Computed values

CuGaGe₂P₄ (space group Pc) by Boltzmann equation in r²SCAN+rVV10 -> share of the lattice thermal conductivity that is tunnelling between modes at 300 K by the Boltzmann equation in r2SCAN 0.36 %, ratio of the best direction's lattice thermal conductivity to the worst's at 300 K by the Boltzmann equation in r2SCAN 1.08, lattice thermal conductivity in its worst direction at 300 K by the Boltzmann equation in r2SCAN 46.84 W/(m K), mean width of the phonons, as a share of their frequency, at 300 K by the Boltzmann equation in r2SCAN 0.56 %, mean lattice thermal conductivity in r2SCAN with dispersion forces at 300 K 48.8 W/(m K)
platinum digermanide (space group Pnnm) by G₀W₀@r²SCAN -> lifetime of electrons at 2 eV by G0W0 10.5 fs, inelastic mean free path of electrons at 2 eV by G0W0 8.5 nm, inelastic mean free path of electrons at 5 eV by G0W0 2.6 nm, lifetime of holes at 2 eV by G0W0 6.0 fs, inelastic mean free path of holes at 2 eV by G0W0 2.9 nm
Sn₂SeS (space group Pmn2₁) by r²SCAN -> bulk modulus 24 GPa
zinc-blende beryllium sulfide by r²SCAN -> bulk modulus 97 GPa; vs observed: bulk modulus = 105 GPa
Cu₂CoAlO₄ (space group P3̄m1) by r²SCAN -> density 5.85 g/cm³, energy above competing phases 0 meV/atom, cohesive energy 5.13 eV/atom
Cs₂CuNbTe₄ (space group Fddd) by r²SCAN -> volume 40.7 Å³/atom
Cs2TlAs7 (space group P212121), (010) surface by r²SCAN+rVV10 (remark: perhaps lowered by a distortion) -> surface energy 0.24 J/m2
tetragonal TlInSe2 (space group I4/mcm) by r²SCAN -> density 6.87 g/cm³, energy above competing phases -41 meV/atom, cohesive energy 3.06 eV/atom; vs observed: density = 7.18 g/cm³ (tetragonal, single crystal, 293 K)
palladium(II) bromide (space group Pnma) by HSE -> calculated band gap 2.02 eV
potassium sodium niobate (space group R3) by r²SCAN -> formation energy -2.75 eV/atom
1T-titanium ditelluride by r²SCAN, from the Fermi surface -> mean plasma frequency in r2SCAN 2.98 eV
AgMg₂AlS₄ (space group I4̄2m) by r²SCAN -> density 2.96 g/cm³, energy above competing phases 7 meV/atom, cohesive energy 3.99 eV/atom
Ba₁₀Mg₂Al₂RuTa₂W₃O₃₀ (space group Immm) by r²SCAN+U -> volume 13.1 Å³/atom
monoclinic gallium(III) selenide, (010) surface plane by r²SCAN -> surface energy 0.38 J/m2
silica (space group I4̄2d) by HSE -> calculated least direct gap 7.73 eV; vs observed: SiO2 (P42/mnm): optical gap = 8.75 eV (single crystal, 290 K, optical absorption threshold)
Ca3CdO4 (space group I4/mmm) by r²SCAN -> shear modulus 75 GPa, Young's modulus 186 GPa
LaOsGe₃ (space group I4mm), (100) surface plane by r²SCAN+rVV10 -> work function 4.21 eV
KPo₄Te₃ (space group Pm3̄m) by GGA-PBEsol -> bulk modulus 46 GPa
BaLa₄Si₃O₁₃ (space group P6₃) by r²SCAN -> net magnetic moment 0.00 μB/atom
LiMnCuAl (space group F4̄3m), (331) surface plane by r²SCAN -> surface energy 1.41 J/m2
silver indium telluride (space group Pna2₁), temperature: 900, bands: hse06, carriers: holes, doping: 19 by AMSET without the carriers' screening of phonons (r²SCAN's bands fitted to HSE06's, with spin-orbit coupling) -> mobility of holes at 900 K by AMSET 20 cm²/(V s), mobility of holes at 900 K by AMSET along the second-best axis 20 cm²/(V s), share of polar phonons in the pure crystal's scattering of holes at 900 K 88 %, rate at which polar phonons scatter holes in the pure crystal at 900 K 113.1 per ps, mobility with 10¹⁹ holes per cm³ at 900 K by AMSET 18 cm²/(V s), conductivity with 10¹⁹ holes per cm³ at 900 K by AMSET 29 S/cm
Ca₂Mg₂Cu₆Zn₉ (space group R3̄m), spin-orbit: if heavy by phonons alone in r²SCAN, at 300 K -> phonon-limited resistivity at 300 K 12.52 μΩ cm, mean free path of electrons at 300 K in r2SCAN, with any correction for spin-orbit coupling 11.5 nm
AlSiPN₄ (space group R3̄) by r²SCAN -> net magnetic moment 0.00 μB/atom
Mn₂PdO₆ (space group Pbcn) by r²SCAN+U -> bulk modulus 224 GPa
SiTeS (space group P21/c) by r²SCAN -> calculated least direct gap 2.39 eV
tetragonal silver iodide (space group P4/nmm), carriers: both by a model fitted to full electron-phonon transport (PBEsol, on bands fitted to HSE06's, with spin-orbit coupling) -> best power factor with electrons, as a mean over directions, by a model fitted to full matrix elements 4.3 μW/(cm K²), best power factor with holes, as a mean over directions, by a model fitted to full matrix elements 3.7 μW/(cm K²)
LaNdO2(O2) (space group Cm) by r²SCAN -> shear modulus 57 GPa, Young's modulus 149 GPa
(PH₂F₂)(BF₄) (space group P1) by the Bethe-Salpeter equation for an X-ray absorption spectrum (on r²SCAN's bands) -> cross-section at the first peak of the P K edge by the Bethe-Salpeter equation 0.63 Mb
hexagonal yttrium oxysulfide, (011̄1) surface plane by r²SCAN -> ionization energy 5.40 eV
MgGaAl₂ (space group P4/mmm), (113) surface plane by r²SCAN+rVV10 -> surface energy 0.93 J/m2
LaTeCl (space group P4/nmm) by an optimally tuned hybrid (PBE-based, with a spin-orbit correction) -> calculated excess of the least direct gap over the band gap, by the optimally tuned hybrid 0.00 eV
ReAl₂Sn (space group P2₁/c) by r²SCAN -> density 7.50 g/cm³, energy above competing phases 195 meV/atom, cohesive energy 4.58 eV/atom